Calculated properties

| crystal | symmetry | system | functional | result | experiment |
|---|---|---|---|---|---|
| elpasolite Rb2KScF6 | Fm-3m | - | PET-OMat-S (machine-learned potential) | volume 19.3 Å³ per atom | volume 18.34 Å³/atom (300 K, diffraction) |
| tetrabromostannane | #14 | +0.75% shear deformation between [010] and [001] | rev-vdW-DF2 | mean electron effective mass 0.62 electron masses | - |
| Ag3Cu4Al3 | P3m1 | +4.5% biaxial strain in the (0001) plane, other dimensions held | PET-MAD-S 1.6 (machine-learned potential) | energy relative to the unstrained cell 38.53 meV/atom; mean in-plane stress, positive in tension 8.374 GPa | - |
| HfCrN2 | P-3m1 | - | DFT-r2SCAN | formation energy -1.16 eV per atom | - |
| BaNiO3-type barium zirconium selenide | - | under 1 GPa | DFT-PBE | volume 28.4 Å³ per atom | - |
| hexagonal trilithium phosphide | - | - | SevenNet-l3i5 (machine-learned potential) | volume 14.7 Å³ per atom | volume 14.63 Å³/atom (167 K, diffraction) |
| Au<sub>2</sub>CuSn | #156 | under 8 GPa | DFT-PBEsol | calculated band gap 0.00 eV | - |
| In<sub>2</sub>GaAlO<sub>6</sub> | #187 | -2.25% biaxial strain parallel to (0001), zero out-of-plane strain | WC | mean electron effective mass 0.25 electron masses | - |